DFT results

| formula | symmetry | system | theory | remark | result | measured |
|---|---|---|---|---|---|---|
| CoPt | Pm-3m | - | LAK | - | D(E) averaged from about 0.2 eV below to about 0.2 eV above E_F 0.756 states/eV per atom; mean magnitude of the group velocity on the Fermi surface 4.688 10⁵ m/s; spin polarization near the Fermi level -65.58 %; max. atomic spin moment m_s 2.310 Bohr magnetons | CoPt (P4/mmm): ordered moment 1.7 μB (powder, for Co, neutron diffraction) |
| W₂ZrSi₂ | I4/mmm, no. 139 | constrained to the Co₂ZrSi₂ lattice | PBE | - | D(E) averaged from about 0.2 eV below to about 0.2 eV above E_F 0.737 states/eV per atom | - |
| ordered SrCuSi₀.₅Ge₀.₅ | Pmm2, no. 25 | (001) biaxial strain, ε = -1% | PBEsol | - | D(E) averaged from about 0.2 eV below to about 0.2 eV above E_F 0.595 states/eV per atom; energy relative to the unstrained structure 1.328 meV atom⁻¹; avg. in-plane stress (+ = tension) -0.840 GPa | - |
| RuNiGaAl | P4mm | -1% biaxial strain in the (001) plane | r2SCAN | - | D(E) averaged from about 0.2 eV below to about 0.2 eV above E_F 0.330 states/eV per atom; mean magnitude of the group velocity on the Fermi surface 5.518 10⁵ m/s | - |
| Si4C3Ge | Cm | -2% uniaxial strain along [001] | PBEsol | - | D(E) averaged from about 0.2 eV below to about 0.2 eV above E_F 0.108 states/eV per atom; energy relative to the unstrained structure 4.588 meV atom⁻¹; stress along the uniaxial loading direction (positive for tension) -5.676 GPa | - |
| V₃NbC₄ | Cmmm, no. 65 | - | r²SCAN+rVV10 | - | D(E) averaged from about 0.2 eV below to about 0.2 eV above E_F 0.473 states/eV per atom | - |
| TiPtS₂Se₂ | P3̄m1, no. 164 | (0001) biaxial strain, ε = +1% | LDA | doubtful | D(E) averaged from about 0.2 eV below to about 0.2 eV above E_F 0.304 states/eV per atom | - |
| WS3 | Pm-3m | - | AM05 | - | D(E) averaged from about 0.2 eV below to about 0.2 eV above E_F 0.625 states/eV per atom; mean magnitude of the group velocity on the Fermi surface 5.363 10⁵ m/s; G_H 43.82 GPa; E_VRH 115.1 GPa; C11 234.7 GPa; C12 36.98 GPa | - |
| RhNiAs | P4/nmm, no. 129 | - | LDA | - | D(E) averaged from about 0.2 eV below to about 0.2 eV above E_F 0.163 states/eV per atom | - |
| palladium | - | - | PBEsol | - | D(E) averaged from about 0.2 eV below to about 0.2 eV above E_F 2.138 states/eV per atom; mean magnitude of the group velocity on the Fermi surface 2.965 10⁵ m/s; G_H 51.56 GPa; E_VRH 142.8 GPa; C11 245.2 GPa; C12 186.1 GPa | shear modulus 50 GPa (fcc, 293 K), Young's modulus 112 GPa (in tension), C11 226 GPa (fcc, single crystal, 298 K), C12 177.1 GPa (single crystal, 293 K, ultrasonic) |
| Ti₂IrCu | P4/mmm, no. 123 | - | r2SCAN | - | D(E) averaged from about 0.2 eV below to about 0.2 eV above E_F 0.775 states/eV per atom; mean magnitude of the group velocity on the Fermi surface 2.282 10⁵ m/s | - |
| HfNb4C2N3 | R3m | +1.6% biaxial strain in the (0001) plane, other dimensions held | PBEsol | - | D(E) averaged from about 0.2 eV below to about 0.2 eV above E_F 0.363 states/eV per atom; energy relative to the unstrained structure 11.60 meV atom⁻¹; avg. in-plane stress (+ = tension) 10.54 GPa | - |
| ordered LaAl₁.₅In₀.₅ | Pmm2, no. 25 | - | PBE | - | D(E) averaged from about 0.2 eV below to about 0.2 eV above E_F 0.537 states/eV per atom | - |
| CoNiGeSi | P2₁/m, no. 11 | (010) biaxial strain, ε = +1% | PBEsol | - | D(E) averaged from about 0.2 eV below to about 0.2 eV above E_F 0.373 states/eV per atom; energy relative to the unstrained structure 1.128 meV atom⁻¹; avg. in-plane stress (+ = tension) 1.360 GPa | - |
| HfMnW | Imma, no. 74 | - | PBE | - | D(E) averaged from about 0.2 eV below to about 0.2 eV above E_F 0.668 states/eV per atom; spin polarization near the Fermi level 20.63 %; max. atomic spin moment m_s 1.084 Bohr magnetons | - |
| TiWCr2C2 | P4mm | +1.5% uniaxial strain along [110], other dimensions held | PBEsol | - | D(E) averaged from about 0.2 eV below to about 0.2 eV above E_F 0.610 states/eV per atom; energy relative to the unstrained structure 4.380 meV atom⁻¹; stress along the uniaxial loading direction (positive for tension) 8.826 GPa | - |
| CrMoO₆ | P4/mmm, no. 123 | - | PW91+U | - | D(E) averaged from about 0.2 eV below to about 0.2 eV above E_F 0.469 states/eV per atom; max. atomic spin moment m_s 1.225 Bohr magnetons | - |
| ordered Zr₀.₅Ti₀.₅MoSi₂ | Pmm2, no. 25 | - | LDA (VWN) | - | D(E) averaged from about 0.2 eV below to about 0.2 eV above E_F 0.618 states/eV per atom | - |
| metallic silver | - | +3.6% [110] uniaxial strain, lateral dimensions fixed | PBEsol | doubtful: the differences between the cells may be largely numerical noise or rounding | D(E) averaged from about 0.2 eV below to about 0.2 eV above E_F 0.286 states/eV per atom; mean magnitude of the group velocity on the Fermi surface 13.71 10⁵ m/s | - |
| Au₃Bi | Fm3̄m, no. 225 | - | PBEsol | doubtful | D(E) averaged from about 0.2 eV below to about 0.2 eV above E_F 0.417 states/eV per atom | - |
| Sr₂TaSnO₆ | P4/mmm, no. 123 | - | LAK | doubtful | D(E) averaged from about 0.2 eV below to about 0.2 eV above E_F 0.113 states/eV per atom | - |
| B2 iron monoaluminide | - | - | PBEsol | - | D(E) averaged from about 0.2 eV below to about 0.2 eV above E_F 1.061 states/eV per atom; mean magnitude of the group velocity on the Fermi surface 3.210 10⁵ m/s; spin polarization near the Fermi level -73.65 %; max. atomic spin moment m_s 0.738 Bohr magnetons | ordered moment 0 μB (for Fe) |
| Mn2HgCd | Fm-3m | +2.4% uniaxial strain along [111], other dimensions held | LDA | - | D(E) averaged from about 0.2 eV below to about 0.2 eV above E_F 0.558 states/eV per atom; mean magnitude of the group velocity on the Fermi surface 4.572 10⁵ m/s; max. atomic spin moment m_s 4.147 Bohr magnetons | - |
| YPtSn | F4̄3m, no. 216 | - | SCAN | - | D(E) averaged from about 0.2 eV below to about 0.2 eV above E_F 0.940 states/eV per atom; mean magnitude of the group velocity on the Fermi surface 3.464 10⁵ m/s | - |